Simulation summary

## MoS2Te4W2 (P3m1)
r2SCAN+rVV10 results
crystallographic density Dx: 8.14 g cm⁻³

## CoInIrTi (F-43m), Ir-193 Mossbauer data
DFT (r2SCAN) results
Ir Mössbauer shift δ (w.r.t. Ir metal): 0.50 mm/s

## Ir2HfIn (I4/mmm)
DFT (r2SCAN) results
reflectivity (450 nm): 50 %
reflectivity (550 nm): 46 %
reflectivity (633 nm): 55 %
reflectivity (650 nm): 57 %

## SrIr (Cmcm)
DFT (r2SCAN) results
CIELAB lightness L*: 68
CIELAB a*: -3
yellowness (b*): 1
C* value in CIELAB color space: 3

## KLiTeI6 (P312)
r2SCAN shifted to the HSE06 gap with spin–orbit coupling results
computed optical absorption onset relative to Eg: 0.03 eV
optical absorption edge at 10 μm⁻¹ (direct transitions only): 2.24 eV
α at 589 nm (direct transitions only): 2.1 per μm
ideal solar cell efficiency η (thickness L = 0.5 μm, direct absorption): 20.2 %

## N6NbTi5 (C2/m)
DFT (r2SCAN) results
ρλ product along the least favorable axis: 7.31 ×10⁻¹⁶ Ω m²

## CaMnOSe (Cmc21)
DFT (r2SCAN) results
magnetic moment: 0.0 Bohr magnetons per atom

## CuF4Pd (Pc)
DFT (r2SCAN) results
effective mass of electrons normal to the (100) plane: 3.6 mₑ
effective electron mass in the b direction: 4.7 mₑ
effective electron mass in the c direction: 31 mₑ

## MnNi8 (I4/mmm)
DFT (r2SCAN) results
average volume of manganese atoms by Bader partitioning: 9.8 Å³
average volume of nickel atoms by Bader partitioning: 10.9 Å³

## Mn3RhV4 (P4/mmm)
r2SCAN with spin–orbit coupling results
local orbital moment on V for spin quantisation along the c axis: -0.016 Bohr magnetons
local orbital moment on Rh for spin quantisation along the c axis: 0.030 Bohr magnetons
orbital contribution to the V magnetic moment with spins oriented along the a axis: -0.019 Bohr magnetons
orbital contribution to the Rh magnetic moment with spins oriented along the a axis: 0.036 Bohr magnetons

## F12ThZr2 (C2/m)
DFT (r2SCAN) results
volume: 14 Å3/atom
measured: volume 13.59 Å³/atom (293 K, diffraction)

## HTT La2NiO4
r2SCAN+U results
spacing between the uppermost valence band and the next one of like spin: 0.53 eV

## As4HfNi3PdZr2 (Pm)
DFT (r2SCAN) results
closest Ni–As contact distance: 2.35 Å
closest Pd–As contact distance: 2.50 Å
closest Zr–As contact distance: 2.61 Å
closest Hf–As contact distance: 2.73 Å

## C32H16Cl2GeN8 (P-1)
r2SCAN+rVV10 results
formation energy: 0.0 eV atom⁻¹

## BaCoP (P21/c)
DFT (r2SCAN) results
average Bader charge of Ba: 1.24 e
average Bader charge of Co: -0.09 e
average Bader charge of P: -1.15 e

## Al3IrPd2Sc3 (P-62m)
DFT (r2SCAN) results
CIELAB lightness L*: 77
CIELAB a*: 2
yellowness (b*): 11
C* value in CIELAB color space: 11

## Cl3InSn (R-3)
r2SCAN+rVV10 shifted to the HSE06 gap results
index of refraction at 589 nm for light polarized perpendicular to the c-axis: 2.21
refractive index at 589 nm for light polarized along c: 2.34

## AgAl2Sc4Zn (R-3m)
DFT (r2SCAN) results
volume: 19 Å3/atom

## H6RhTh (R-3m)
DFT (r2SCAN) results
λ at the reflectance dip: 700 nm
reflectance at the dip minimum: 15 %

## Ag2LaY2 (Cmcm)
DFT (r2SCAN) results
ε″ (interband, 3 eV): 8.2
ε″ (interband, 5 eV): 5.0

## F6MnPu (Fm-3m)
r2SCAN+U results
Mn spin moment magnitude (with SOC): 4.20 Bohr magnetons
Pu spin moment magnitude (with SOC): 3.47 Bohr magnetons
net spin moment μS from a spin-orbit calculation: 8.85 μB per formula unit

## InNiPt2 (I4/mmm)
DFT (r2SCAN) results
remark: metallic, and in good metals electrons carry most of the heat
K/G: 3.05
longitudinal acoustic velocity: 4.27 km/s
vt: 2.04 km/s
mean sound speed: 2.29 km/s
θ_Debye: 275 K
minimum lattice thermal conductivity: 0.76 W/m·K

## Rb2KIrCl6 (P-3m1)
r2SCAN+rVV10 results
computed direct gap Eg,dir with spin-orbit coupling included: 2.19 eV

## MnO6Rb2Te (P-31c)
r2SCAN+U shifted to the HSE06 gap results
zero-frequency electronic refractive index: 1.92
electronic dielectric constant: 3.68
589 nm refractive index: 1.98
long-wavelength birefringence: 0.114
birefringence at a wavelength of 589 nm: 0.141
Abbe's number: 19